At the PET-OMAD-S (machine-learned potential) level, ScZnInC2 (P-4m2) shows a bulk modulus of 97 GPa. Experiment gives Nb (Im-3m) a bulk modulus of 170 GPa. According to revPBE, body-centered cubic Nb has a bulk modulus of 165 GPa. At the MACE-MPA-0+D3(BJ) (machine-learned potential) level, ordered Mg0.25Cd0.5Hg0.25Te (Cm) shows a bulk modulus of 39 GPa. At the SevenNet-l3i5 (machine-learned potential) level, Mg3Zn2O5 (R-3m) shows a bulk modulus of 155 GPa. According to PBE, CsRbHfI6 (F-43m) has a bulk modulus of 8 GPa. Experiment gives GaP (F-43m) a bulk modulus of 89.8 GPa (adiabatic, ultrasonic). At the PET-OMat-S+D3(BJ) (machine-learned potential) level, zinc-blende GaP (F-43m) shows a bulk modulus of 82 GPa. At the SevenNet-l3i5 (machine-learned potential) level, CoAu2CuSn4 (P2/m) shows a bulk modulus of 82 GPa. As measured, Ge (Fd-3m) has a bulk modulus of 77.2 GPa. At the GFN1-xTB (tight binding) level, diamond-cubic Ge shows a bulk modulus of 69 GPa. At the LDA level, ordered Na0.5Li0.5Cl (P4/mmm) shows a bulk modulus of 35 GPa. According to PET-OMAD-S (machine-learned potential), W3ZrGeSi7 (I4mm) has a bulk modulus of 188 GPa. According to PET-MAD-S 1.6 (machine-learned potential), Ag3SBr (R3) has a bulk modulus of 38 GPa. Experiment gives Li (Im-3m) a bulk modulus of 11.8 GPa (298 K, isothermal). According to PET-OMat-S (machine-learned potential), Li (Im-3m) (input structure in space group I-43d) has a bulk modulus of 13 GPa.